DFT results

Q: What does DFT-PBE give for the AlRu₂Ti(110) surface [P4/mmm] (4.3 Å film) (remark: doubtful: it includes the strain energy of another functional's geometry)?
A: The surface energy γ is 2.38 J m⁻².

Q: What does PBEsol+D3 give for the (100) surface of Ga4AlPAs4 [Imm2] (4.0 Å film)?
A: The ionization potential (IP) is 5.33 eV.

Q: What does DFT-PBEsol give for Bi₂Pt [I4/mmm]?
A: The unit-cell parameter a is 3.392 Å and the c lattice constant is 12.66 Å.

Q: What does DFT-PBE give for CuMgAs [P4/nmm]?
A: The unit-cell parameter a is 4.009 Å and the c lattice constant is 6.322 Å.
In experiments on CuMgAs (P4/nmm), a = 3.95, c = 6.22 Å (Cu2Sb type).

Q: What does DFT-PBE give for Cd₃S₂Te [I4̄m2]?
A: The highest zone-center phonon frequency of the computed cell is 258.2 cm-1.

Q: What does DFT-PBEsol give for the ZnGeN₂(112̄0) surface [R3m] (6.4 Å film)?
A: The surface energy γ is 1.35 J m⁻².

Task: estimate the DFT-PBEsol result for In4Sb3As [P-43m].
Answer: bulk modulus 45 GPa

Task: estimate the DFT-PBEsol result for the neutral N interstitial in AlMg₂B₆ [P6/mmm] (36-atom cell).
Answer: DOS within ~0.4 eV of EF 0.145 states/eV per atom

Q: What does DFT-PBE give for an In-for-Zn substitution (site 1 of 3) in ordered Mg₀.₂₅Zn₀.₇₅O [P3m1] (16.7% In) (remark: doubtful)?
A: The total spin moment per cell is 0.120 μB and the max. atomic spin moment ms is 0.029 μB.

Task: estimate the DFT-PBEsol result for a sheet of 2H-WS₂ [P6₃/mmc] (1 layer).
Answer: calculated VBM–CBM gap 1.90 eV
In experiments on WS2 (P63/mmc), the optical gap is 1.98 eV (nanostructure, 1 layer, room-temperature photoluminescence).

Q: What does PET-OMAD-S (machine-learned potential) give for the CuSrP(112̄0) surface [P6₃/mmc] (8.3 Å film)?
A: The surface energy γ is 1.00 J m⁻².

Task: estimate the DFT (LDA) result for the ordered Hf₀.₅Ti₀.₅O₂(100) surface [P4̄2₁m] (9.3 Å film).
Answer: conduction band minimum below the vacuum level 4.92 eV

Task: estimate the DFT-PBE result for a neutral vacancy on the Al sublattice in AlGaO₃ [R3̄] (40-atom cell).
Answer: total spin moment per cell 3 μB and max. atomic spin moment ms 0.249 μB

Task: estimate the DFT-PBE result for a neutral vacancy on the Ni sublattice (site 1 of 2) in Ni₃CoSi₈ [Cmmm] (24-atom cell).
Answer: average outward breathing displacement of the defect's nearest neighbours -0.066 Å and largest atomic shift in the host crystal 0.215 Å

Q: What does DFT (LDA) give for Ca₄PSbO [I4mm] (remark: without LO-TO splitting)?
A: The highest phonon wavenumber at q = 0 (without LO–TO splitting) is 427 cm-1.

Task: estimate the r2SCAN+rVV10 result for a sheet of Re₃Se₄Cl [P1̄] (1 layer) (remark: doubtful: it includes the strain energy of another functional's geometry).
Answer: cleavage energy 0.36 J m⁻²

Task: estimate the PBE+D3(BJ) result for a sheet of BiSb3Te6 [Pm] (2 layers).
Answer: conduction band minimum below the vacuum level 4.30 eV

Task: estimate the DFT-PBEsol result for CoMnGe₂ [C2/m].
Answer: DOS within ~0.2 eV of EF 0.655 states/eV per atom, spin polarization near the Fermi level 34.36 % and max. atomic spin moment ms 0.795 μB

Q: What does PET-MAD-S 1.6+D3(BJ) (machine-learned potential) give for a sheet of α-PtO₂ [P3̄m1] (1 layer)?
A: The cleavage energy is 0.47 J m⁻².

Q: What does DFT-HSE06 give for a Ga-for-Sn substitution in LiNbO3-type SnMnO₃ (1 in 8)?
A: The total spin moment per cell is 1 μB and the max. atomic spin moment ms is 4.109 μB.

Task: estimate the DFT-r2SCAN result for the half-Heusler CoZrSb(110) surface (10.8 Å film).
Answer: ⟨dNN⟩ 2.535 Å, slab thickness d between the centres of the outermost atoms 8.878 Å and shortest nearest-neighbor distance 2.421 Å

Q: What does DFT-PBE give for a (001)-oriented surface of cassiterite (SnO₂) (6.5 Å film)?
A: The ⟨dNN⟩ is 2.004 Å, the slab thickness d between the centres of the outermost atoms is 5.175 Å and the shortest nearest-neighbor distance is 1.986 Å.

Task: estimate the DFT-PBEsol result for the TiO₂-II(001) surface (4.9 Å film).
Answer: conduction band minimum below the vacuum level 4.47 eV
In the lab, TiO2 (phase not stated) shows an electron affinity of 4.1 eV (from conduction band minimum versus vacuum).

Task: estimate the PW91 result for the ordered NaCl₀.₆I₀.₄(100) surface [C2/m] (12.3 Å film).
Answer: calculated VBM–CBM gap 3.88 eV